First-principles data

cadmium germanium nitride in P21/c / DFT (PBEsol) / calculated smallest direct gap 0.704 eV
bismuth tellurochloride in P63mc, +1.5% [0001] uniaxial strain / DFT-LDA (remark: without LO-TO splitting) / top optical phonon 195 cm-1
Ga7P5As2 in R3m / LAK / calculated band gap 1.88 eV
rock-salt indium arsenide / r2SCAN meta-GGA / volume 22.9 Å³/atom; vs experimental value: InAs (F-43m): volume 27.79 Å³/atom (diffraction)
RuWCN in Pmm2 / MACE-MPA-0 (machine-learned potential) (remark: without LO-TO splitting) / top optical phonon 495 cm-1
Eu-Sn compound EuSn3 in P4/mmm / DFT (PBEsol) / net moment 0.00 μB/atom
Ga2Al2GeO8 in C2/m, ε = +1% along [010], all other strain components zero / r2SCAN+rVV10 / hole mass (harmonic mean over directions) 2.940 m_e
Ga4S3Te3 in C2/m, on the lattice of Sb4S3Te3 / r2SCAN+rVV10 / density of states within about 0.2 eV of the Fermi level 0.325 states/eV per atom
ferric chloride, isolated sheet / revPBE (remark: not the ground state) / electron affinity 6.60 eV
MgZn2S2Se in P3m1 / HSEsol / calculated band gap 2.67 eV
cerium hexaboride in Pm-3m, -0.5% [111] uniaxial strain / PBEsol+D3(BJ) / net moment 0.09 μB/atom
yttrium niobate in Cmmm, at 7.5 gigapascals / DFT (PBEsol) / hole mass (harmonic mean over directions) 2.194 m_e